Computed values

| crystal | symmetry | method | volume [Å³ per atom] | lab value |
|---|---|---|---|---|
| ScYO3 | P63/mmc | PET-MAD-S 1.6 (machine-learned potential) | 14.1 | - |
| CSi3 | P3m1 | Tersoff (force field) | 14.5 | - |
| CoNi2Sn6 | Immm | PBEsol | 19.5 | - |
| rutile-type ZrO2 | P42/mnm | PBE | 13.0 | ZrO2 (P21/c): volume = 11.73 Å³/atom (298 K, diffraction) |